First-principles data

When La2Mn2O3Te2 (No. 139) (on the lattice of La2Mn2O3Se2) is calculated with DFT-PBEsol, the density of states within about 0.2 eV of the Fermi level is 0.202 states/eV per atom and the largest spin moment on one atom is 3.492 μB.

We ran hybrid DFT (HSE06) on the W-Au-Ni compound WAuNi2 (No. 119) and found that its density of states within about 0.2 eV of the Fermi level is 0.509 states/eV per atom and its mean Fermi velocity is 4.084 10⁵ m/s.

When the V-Ru-Zn compound VRu2Zn (No. 123) (-0.5% uniaxial strain along [110]) is calculated with HSE03, the density of states within about 0.2 eV of the Fermi level is 0.523 states/eV per atom, the mean Fermi velocity is 4.349 10⁵ m/s, the energy relative to the unstrained cell is 0.308 meV/atom and the uniaxial stress, positive in tension is -1.565 GPa.

We ran r2SCAN+SOC on the Ba-Pd-Cu-Ga compound BaPdCuGa (No. 160) (+3% biaxial strain in the (0001) plane, other dimensions held) and found that its density of states within about 0.2 eV of the Fermi level is 0.564 states/eV per atom, its mean Fermi velocity is 5.318 10⁵ m/s, its energy relative to the unstrained cell is 21.11 meV/atom and its mean in-plane stress, positive in tension is 4.617 GPa.

When CaPd3B (P4mm) (+4.5% shear strain between [001] and [110]) is calculated with DFT-PBEsol, the density of states within about 0.2 eV of the Fermi level is 0.381 states/eV per atom, the energy relative to the unstrained cell is 0.658 meV/atom and the shear stress is 0.326 GPa.

We ran BEEF-vdW on Ge3MoSiTi (No. 5) and found that its density of states within about 0.2 eV of the Fermi level is 0.504 states/eV per atom.

We ran rev-vdW-DF2 on Cu2GeSiSr (No. 107) (on the lattice of SrAg2GeSi) and found that its density of states within about 0.2 eV of the Fermi level is 0.371 states/eV per atom.

We ran DFT-PBEsol on the Li-Pd-Al compound LiPdAl2 (No. 225) and found that its density of states within about 0.2 eV of the Fermi level is 0.227 states/eV per atom, its mean Fermi velocity is 10.59 10⁵ m/s, its Drude plasma energy (mean over directions) is 7.117 eV and its resistivity times mean free path, ρλ (mean over directions) is 10.72 10⁻¹⁶ Ω m².

We ran HSE06+D3(BJ) on ZrTiTe4 (zirconium titanium telluride) (No. 12) (-1.2% uniaxial strain along [100]) and found that its density of states within about 0.2 eV of the Fermi level is 0.226 states/eV per atom.

We ran hybrid DFT (HSE06) on the Nb-Ta-W-Mo compound NbTaW2Mo4 (No. 123) and found that its density of states within about 0.2 eV of the Fermi level is 0.353 states/eV per atom.

When Ca2FN2 (No. 15) (on the lattice of Ba2N2F) is calculated with vdW-DF3-opt2, the density of states within about 0.2 eV of the Fermi level is 0.470 states/eV per atom.

We ran WC on MgLaIr2Ge2 (magnesium lanthanum iridium germanide) (No. 164) and found that its density of states within about 0.2 eV of the Fermi level is 0.513 states/eV per atom.

We ran DFT (r2SCAN) on Co3Ag2Sn (C2/m) and found that its density of states within about 0.2 eV of the Fermi level is 0.530 states/eV per atom, its spin polarisation near the Fermi level is -47.28 %, its shear modulus (Hill average) is 41.20 GPa, its Young's modulus (Hill average) is 110.5 GPa, its largest spin moment on one atom is 2.077 μB and its Poisson's ratio (Hill average) is 0.341.

We ran r2SCAN+rVV10 on BaFNiP (No. 129) and found that its density of states within about 0.2 eV of the Fermi level is 0.382 states/eV per atom.

When Ni6SbSi (No. 123) is calculated with vdW-DF-C09, the density of states within about 0.2 eV of the Fermi level is 0.547 states/eV per atom.

When the Ta-Mg compound Ta3Mg (No. 123) is calculated with DFT (LDA), the density of states within about 0.2 eV of the Fermi level is 0.703 states/eV per atom, the mean Fermi velocity is 4.312 10⁵ m/s, the shear modulus (Hill average) is 71.18 GPa, the Young's modulus (Hill average) is 181.8 GPa, the elastic constant C11 is 253.9 GPa and the elastic constant C12 is 118.4 GPa.

We ran vdW-DF3-opt2 on TaNi3 (P63/mmc) and found that its density of states within about 0.2 eV of the Fermi level is 0.507 states/eV per atom.

We ran hybrid DFT (HSE06) on the Sr-Pd-Al compound SrPd2Al (No. 194) and found that its density of states within about 0.2 eV of the Fermi level is 0.358 states/eV per atom.

When MoN (molybdenum nitride) (No. 194) is calculated with r2SCAN+SOC, the density of states within about 0.2 eV of the Fermi level is 0.355 states/eV per atom.

When Y2ZnFe3 (R-3m) is calculated with DFT-PBEsol, the density of states within about 0.2 eV of the Fermi level is 0.978 states/eV per atom, the spin polarisation near the Fermi level is -37.13 %, the shear modulus (Hill average) is 43.22 GPa, the Young's modulus (Hill average) is 114.3 GPa, the elastic constant C11 is 176.9 GPa and the elastic constant C12 is 78.04 GPa.

We ran WC on NbMoGe4 (niobium molybdenum germanide) (No. 12) and found that its density of states within about 0.2 eV of the Fermi level is 0.320 states/eV per atom.

When C38-type AlGeMn is calculated with WC, the density of states within about 0.2 eV of the Fermi level is 0.457 states/eV per atom, the spin polarisation near the Fermi level is -4.52 % and the largest spin moment on one atom is 2.061 μB. In experiments on it, the ordered moment is 1.4 μB (powder, for Mn, neutron diffraction).

We ran rev-vdW-DF2 on Y4ZnGe3 (P4/mmm) and found that its density of states within about 0.2 eV of the Fermi level is 0.766 states/eV per atom.

When GeSe (No. 63) is calculated with r2SCAN+rVV10, the density of states within about 0.2 eV of the Fermi level is 0.079 states/eV per atom.

We ran DFT-PBEsol on Nb3W (Fm-3m) and found that its density of states within about 0.2 eV of the Fermi level is 1.061 states/eV per atom, its mean Fermi velocity is 6.028 10⁵ m/s, its shear modulus (Hill average) is 46.04 GPa, its Young's modulus (Hill average) is 128.9 GPa, its elastic constant C11 is 316.9 GPa and its elastic constant C12 is 162.8 GPa.

When AuAg3 (I4/mmm) is calculated with hybrid DFT (HSE06), the density of states within about 0.2 eV of the Fermi level is 0.228 states/eV per atom and the mean Fermi velocity is 14.88 10⁵ m/s.

When Ti2CuC (titanium copper carbide) (No. 194) is calculated with hybrid DFT (HSE06), the density of states within about 0.2 eV of the Fermi level is 0.708 states/eV per atom.

We ran r2SCAN+rVV10 on the Sc-Pd-Ni compound Sc3PdNi2 (No. 123) and found that its density of states within about 0.2 eV of the Fermi level is 0.577 states/eV per atom.

We ran DFT-PBEsol on Zr2CO (Pmma) (on the lattice of Zr2CN) and found that its density of states within about 0.2 eV of the Fermi level is 0.251 states/eV per atom.

When Al2Bi3Ga2P (No. 160) (on the lattice of Ga2Al2PSb3) is calculated with HSE12s, the density of states within about 0.2 eV of the Fermi level is 0.044 states/eV per atom.

We ran DFT (LDA) on BaLu2O3 (barium lutetium oxide) (No. 164) and found that its density of states within about 0.2 eV of the Fermi level is 0.369 states/eV per atom.

When the Zr-Mo-Au compound Zr2MoAu (No. 123) is calculated with WC, the density of states within about 0.2 eV of the Fermi level is 0.811 states/eV per atom and the mean Fermi velocity is 3.909 10⁵ m/s.